DFT results

Experimentally, unstrained Ru2SrO6 (P-31m) has a band gap of 0.4 eV (single crystal, 10 K, Ru L3 RIXS). With SCAN, we obtain for Ru2SrO6 (space group No. 162) (-1.5% (0001) biaxial strain) a calculated bandgap of 0.00 eV. In the lab, CaF2 (Fm-3m) shows a band gap of 11.8 eV. With HSE06 hybrid DFT, we obtain for Ni2In-type CaF2 a calculated bandgap of 8.32 eV. With SevenNet-l3i5 (machine-learned potential), we obtain for Rh3NiMg8 (space group No. 12) a transverse wave speed cT in a polycrystalline solid of 2.424 km s⁻¹ and a Debye temperature ΘD from the average sound velocity of 314.4 K. With DFT (PBEsol), we obtain for tetragonal HfSrO3 (+1.5% (110) biaxial strain) a lowest ω_opt(Γ) (< 0 if imaginary) of -71.58 cm-1, an average high-frequency dielectric constant of 4.485 and an orientationally averaged refractive index in the long-wavelength limit of 2.118. With DFT (PBEsol), we obtain for LaCuZn2 (space group R3m) (on the lattice of LaPtZn2) an electronic DOS in a window of about ±0.2 eV centered on the Fermi energy of 0.746 states/eV per atom, a mean Fermi velocity ⟨vF⟩ of 3.560 10⁵ m/s, a direction-averaged Drude plasma frequency of 4.106 eV, a free-carrier plasma energy in the ab plane of 4.658 eV, a c-axis Drude plasma frequency of 2.679 eV and a direction-averaged resistivity scaling figure of merit (ρ0λ) of 15.02 10⁻¹⁶ Ω m². As measured, Mg0.5Zn0.5O (alloy, P63mc) has a band gap of 4.5 eV (film). With r2SCAN meta-GGA, we obtain for ordered Mg0.5Zn0.5O (space group No. 65) (-1.5% (001) biaxial strain) a calculated Eg^dir of 2.565 eV. With PET-OMAD-S (machine-learned potential), we obtain for ordered Cd0.625Hg0.125Zn0.25S (space group No. 156) a bulk elastic modulus of 62 GPa. With DFT (PBEsol), we obtain for HfTaGe4 (space group C2/m) an electronic DOS in a window of about ±0.2 eV centered on the Fermi energy of 0.445 states/eV per atom, a G_Hill of 94.50 GPa, a Young's modulus (Voigt–Reuss–Hill average) of 230.3 GPa, an isotropic Poisson ratio (VRH) of 0.218, a polycrystalline longitudinal sound velocity of 4.935 km s⁻¹ and a transverse wave speed cT in a polycrystalline solid of 2.962 km s⁻¹. With DFT (PBEsol), we obtain for Zn2Ba3P4 (space group No. 12) a bulk elastic modulus of 51 GPa. Calculations on ZnNi2La2 (space group No. 71) with r2SCAN meta-GGA yield a bulk resistivity at room temperature of 79.6 μΩ·cm. With DFT (PBEsol), we obtain for PtMo3NbTa3 (space group No. 47) an electronic DOS in a window of about ±0.4 eV centered on the Fermi energy of 0.636 states/eV per atom, a G_Hill of 95.01 GPa, a Young's modulus (Voigt–Reuss–Hill average) of 252.7 GPa, a highest Γ-point phonon frequency of the simulation cell of 258.2 cm-1, an enthalpy of mixing ΔH_mix from the Pmmm end members Nb4Mo3Pt and Ta4Mo3Pt of 2.164 meV per atom and an isotropic Poisson ratio (VRH) of 0.330. Calculations on ordered Sc2S0.5Se1.5Te (space group No. 160) with rVV10 yield a lowest ω_opt(Γ) (< 0 if imaginary) of 17.66 cm-1. With PET-OMat-S (machine-learned potential), we obtain for ordered ZnGe0.5Si0.5N2 (space group No. 121) a G_Hill of 104.9 GPa, a Young's modulus (Voigt–Reuss–Hill average) of 263.1 GPa, a single-crystal elastic constant C11 of 264.9 GPa, a single-crystal elastic constant C12 of 142.9 GPa, a single-crystal elastic constant C13 of 128.7 GPa and a single-crystal elastic constant C33 of 278.0 GPa. Calculations on VYO4 (space group No. 125) with TM yield an E_f of -3.04 eV atom⁻¹. With DFT-LDA, we obtain for Sr4P2ClBr (space group P2/m) (remark: doubtful: it includes the strain energy of another functional's geometry) an E_f of -1.74 eV atom⁻¹. Calculations on anhydrite (CaSO4) (space group No. 63) (+1.6% axial strain in the [100] direction) with DFT (PBEsol) yield an E_strain of 1.084 meV per atom and a tension-positive uniaxial stress of 1.665 GPa. Calculations on Be3Fe (space group No. 123) (-0.8% axial strain in the [110] direction) with DFT (PBEsol) (remark: not the ground state) yield an average volume per atom of 8.2 Å^3/atom. Calculations on TaLuS4 (space group No. 13) with r2SCAN meta-GGA yield an average volume per atom of 21.2 Å^3/atom. With PET-OMAD-S (machine-learned potential), we obtain for Al6CuAg (space group No. 65) an average volume per atom of 15.4 Å^3/atom. Calculations on AlHg2AgS4 (space group No. 121) with vdW-DF3-opt1 yield an electron band mass of 0.08 m_0. With HSE06 hybrid DFT, we obtain for Al2Sc2YN5 (space group No. 139) an average volume per atom of 11.1 Å^3/atom. Calculations on HIrS2 (space group No. 156) with DFT (PBEsol) (remark: without LO-TO splitting) yield a maximum zone-center phonon frequency (no LO-TO splitting) of 2359 cm-1. Calculations on AlPS4 (space group I-4) with DFT (PBEsol) yield a Debye temperature ΘD from the average sound velocity of 310.6 K. With N12, we obtain for AuPd2Sn (space group P4/mmm) (remark: doubtful: it relaxed to a cell whose proportions differ from the given one's by over 8%) a lowest ω_opt(Γ) (< 0 if imaginary) of 48.80 cm-1.